Simulation summary

* CoPb2 (space group I4/mcm): r²SCAN near-Fermi-level density of states (DOS, window half-width ≈ 0.4 eV) 0.842 states/eV per atom
* V₂CoIrNi₂Si₆ (space group No. 6), superlattice period 1 + 1: PBE0 computed E_gap 1.2 eV
* Ag₂CuNi (space group No. 65), superlattice period 1 + 1: HSE computed E_gap 0.0 eV
* KAu₂P (space group No. 122): GGA-PBEsol direction-averaged hole mass mh (harmonic mean) 0.183 m_e
* ZrTiGe4 (space group Amm2): PBEsol+DMFT maximum dynamically screened moment of a d shell in the paramagnetic state 0.110 Bohr magnetons, maximum short-time (τ = 0) d-shell moment 1.628 Bohr magnetons, quasiparticle mass enhancement factor m*/mb 1.070
* ordered Ga₀.₅Al₀.₅Se₀.₅S₀.₅ (space group No. 156): MGGAC direction-averaged hole mass mh (harmonic mean) 0.679 m_e
* Ti2GaO (space group P63/mmc): r2SCAN+D3(BJ) near-Fermi-level density of states (DOS, window half-width ≈ 0.4 eV) 0.606 states/eV per atom
* C15 LaOs₂: r²SCAN cell volume per atom 19 Å³ per atom; vs observed: volume = 19.29 Å³/atom (diffraction)